DFT results

crystal & symmetry & system & theory & result & experiment \\
\hline
rhombohedral hafnium zirconium nitride (Hf2Zr3N5) & R-3m, No. 166 & -1.5% (0001) biaxial strain & PBE & volume per atom 12 Å3/atom & - \\
NiPS3 & C2/m & - & LDA & largest single-site spin moment (m_max) 0.917 Bohr magnetons & ordered moment 1.05 μB (monoclinic layered honeycomb, for Ni, quoted from earlier experiment) \\
monoclinic silver copper oxide (AgCuO2) & C2/m, No. 12 & - & PET-OMAD-S (machine-learned potential) & volume per atom 12 Å3/atom & AgCuO2 (R-3m): volume 12.39 Å³/atom (diffraction) \\
Al2CS & P3m1 & - & rSCAN & volume per atom 15 Å3/atom & - \\
Pb1 Sb2 Te4 & - & 2D slab & PET-MAD-S 1.6 (machine-learned potential) & average in-plane Young's modulus of the sheet 52.09 N/m & - \\
monoclinic indium aluminum nitride (In5AlN6) & Cm, No. 8 & - & PET-OMAD-S (machine-learned potential) & volume per atom 15 Å3/atom & - \\
monoclinic titanium tin nitride (Ti5SnN6) & C2/m, No. 12 & +1.5% (001) biaxial strain & GFN1-xTB (tight binding) & volume per atom 9 Å3/atom & - \\
monoclinic Ge1 In2 O7 Si1 & Cm, No. 8 & - & PBE & calculated direct band gap 2.634 eV & - \\
trigonal Ga8 S3 Se3 Te2 & P3m1, No. 156 & - & PBEsol+D3(BJ) & calculated E_gap 0.5 eV & - \\
trigonal aluminum lutetium oxide (AlLuO3) & P3m1, No. 156 & - & PBEsol & ΔE_f -3.2 eV/atom & - \\
rhombohedral tantalum tungsten carbide (TaWC2) & R-3m, No. 166 & +0.8% strain applied along the [1-100] axis & PBE & near-Fermi-level density of states (DOS, window half-width ≈ 0.2 eV) 0.370 states/eV per atom; mean magnitude of the group velocity on the Fermi surface 7.471 10⁵ m/s; energy relative to the unstrained structure 1.070 meV per atom; σ (uniaxial, tension positive) 3.732 GPa & - \\
Z-phase NbCrN & - & -1% (001) biaxial strain & PBE & volume per atom 11 Å3/atom & unstrained NbCrN (P4/nmm): volume 11.36 Å³/atom (diffraction) \\
L12 Pt3Al & - & in the Pt3In lattice & CHGNet 0.3.0 (machine-learned potential) & Hill shear modulus 7.16 GPa; polycrystalline Young's modulus (Hill) 21.11 GPa; C11 153.7 GPa; C12 129.1 GPa; C44 4.91 GPa; ν_VRH 0.474 & - \\
monoclinic niobium vanadium oxide (NbVO5) & Cm, No. 8 & - & PBE & m_e* 1.41 mₑ & - \\
monoclinic C1 Mo5 N7 Ti3 & Cm, No. 8 & +3.6% biaxial strain in (010), no Poisson relaxation & PET-OMAD-S (machine-learned potential) & energy relative to the unstrained structure 57.53 meV per atom; mean biaxial stress (tension positive) 24.22 GPa & - \\
hexagonal B1 In1 N2 & P-6m2, No. 187 & - & rev-vdW-DF2 & volume per atom 15 Å3/atom & - \\
tetragonal magnesium cadmium zinc selenide (Mg2CdZnSe4) & P4/mmm, No. 123 & -1.5% (110) biaxial strain & r2SCAN & energy relative to the unstrained structure 4.198 meV per atom; mean biaxial stress (tension positive) -2.198 GPa & - \\
orthorhombic palladium germanide (Pd2Ge) & Pnma, No. 62 & - & PBE & ΔE_f -0.5 eV/atom & - \\
rhombohedral C1 Hf1 N4 Zr4 & R3m, No. 160 & -3% (0001) biaxial strain & PBE & volume per atom 12 Å3/atom & - \\
Ag2InSn & P-6m2 & -1.5% uniaxial strain along [0001] & PBEsol & near-Fermi-level density of states (DOS, window half-width ≈ 0.2 eV) 0.396 states/eV per atom & - \\
Al3P2As & Pmn21 & - & PBEsol & calculated E_gap 1.2 eV & - \\
trigonal cadmium mercury zinc selenide (Cd3HgZn2Se6) & P3m1, No. 156 & +1.5% (0001) biaxial strain & PET-MAD-S 1.6+D3(BJ) (machine-learned potential) & energy relative to the unstrained structure 3.008 meV per atom; mean biaxial stress (tension positive) 1.223 GPa & - \\
hexagonal Cl1 Li1 N1 Nb1 & P-6m2, No. 187 & - & MACE-MPA-0 (machine-learned potential) & volume per atom 13 Å3/atom & - \\
orthorhombic niobium vanadium oxide (Nb3VO8) & Cmmm, No. 65 & -1.2% strain applied along the [001] axis & PBEsol & volume per atom 11 Å3/atom & - \\